formula; symmetry; method; volume per atom [Å3/atom]; experiment
Cd2GeSiP4; I-4; HSE06; 21.9; -
MoHf₇Cr₈F₄₈; I4/mmm, no. 139; PBE0; 17.4; -
Cd₃SiO₅; P4/nmm, no. 129; r2SCAN; 12.9; -
ThSbTe; P4/nmm, no. 129; r2SCAN; 30.3; -
YBa₃B₉O₁₈; P6₃/m, no. 176; r2SCAN; 12.3; volume = 12.20 Å³/atom (293 K, diffraction)
PdGeSb; P2₁3, no. 198; r2SCAN+rVV10; 20.5; -
SbTe₂Se₆; P-1, no. 2; r2SCAN+rVV10; 31.4; -
C₆H₉AsO₆; R3c, no. 161; r2SCAN+rVV10; 10.0; volume = 11.02 Å³/atom (diffraction)